Simulation summary

Sr6Mg23Zn (Fm-3m) by r2SCAN meta-GGA → mean atomic volume 27.9 Å³ per atom
FeNiPtCu (Pmmm) by r2SCAN meta-GGA → mean atomic volume 12.5 Å³ per atom
Cs2CdSnTe4 (C2/c) by HSE06 hybrid DFT → mean atomic volume 44.9 Å³ per atom
Li2SnO3 (lithium stannate) (C2/m) by r²SCAN+rVV10 → mean atomic volume 9.8 Å³ per atom
Li2SiSb (P4/mmm) by r2SCAN meta-GGA → mean atomic volume 17.7 Å³ per atom
cubic perovskite BaMoO3 (Pm-3m) by r2SCAN meta-GGA → mean atomic volume 13.3 Å³ per atom
Tl5TiF9 (Pmc21) by r2SCAN meta-GGA → mean atomic volume 19.2 Å³ per atom
TeSe (C2/m) by r²SCAN+rVV10 → mean atomic volume 27.1 Å³ per atom
SrCdO2 (Pnma) by r2SCAN meta-GGA → mean atomic volume 15.1 Å³ per atom
Cd2ZnBeS4 (I-4) by r²SCAN+rVV10 → mean atomic volume 20.4 Å³ per atom
BaY4Ge3Si2O17 (P21/m) by HSE06 hybrid DFT → mean atomic volume 14.0 Å³ per atom
MgMo2CN2 (P63/mmc) by DFT (PBEsol) → mean atomic volume 9.8 Å³ per atom
HfTaCoNiSi2 (R3m) by r2SCAN meta-GGA → mean atomic volume 15.2 Å³ per atom
Nd3Sc2Ge3 (P63/mcm) by DFT (PBEsol) → mean atomic volume 23.9 Å³ per atom
Ta2Ru4CdSn (P4/mmm) by r²SCAN+rVV10 → mean atomic volume 15.6 Å³ per atom
LaPt3Se4 (Pm-3n) by r²SCAN+rVV10 → mean atomic volume 21.6 Å³ per atom
Zn4Sn3O10 (C2/m) by r2SCAN meta-GGA → mean atomic volume 12.2 Å³ per atom
Mg8TiSn7N16 (Pmc21) by r2SCAN meta-GGA → mean atomic volume 13.7 Å³ per atom
K2Ge2O3 (I213) by r²SCAN+rVV10 → mean atomic volume 17.9 Å³ per atom
Sb2As2Te5S (R3m) by rev-vdW-DF2 → mean atomic volume 29.1 Å³ per atom
K2Au3 (Immm) by DFT (PBEsol) → mean atomic volume 26.4 Å³ per atom; vs experiment: volume = 27.04 Å³/atom (diffraction)
IrBi2 (P21/c) by r2SCAN meta-GGA → mean atomic volume 25.1 Å³ per atom
LiRu7N (Cmc21) by r2SCAN meta-GGA → mean atomic volume 12.6 Å³ per atom
half-Heusler MgAgAs by r2SCAN meta-GGA → mean atomic volume 20.6 Å³ per atom; vs experiment: volume = 20.25 Å³/atom (diffraction)